Simulation summary

According to PBEsol, Zn2PbSnTe4 [P2/m] has a θD from the mean sound velocity of 175.4 K.

According to PBEsol, Ni8CrIn7 [Fd-3m] (far pair) has an electronic DOS in a window of about ±0.4 eV centered on the Fermi energy of 0.571 states/eV per atom, a spin polarization near the Fermi level of 2.87 %, a total spin moment per cell of 8.306 Bohr magnetons and a maximum local spin moment of 3.219 Bohr magnetons.

According to r2SCAN, a (11-20)-oriented film of ScAuIn (roughly 9 Å in thickness, outermost In sites occupied by Al) has a computed E_gap of 0.00 eV.

Measurements on HfSe3 (P21/m) find a band gap of 1.02 eV. At the r²SCAN+rVV10 level, HfSe3 [P21/m] shows a computed maximum gap around the Fermi energy of 0.506 eV and a computed E_gap (HOMO-LUMO) of 0.506 eV.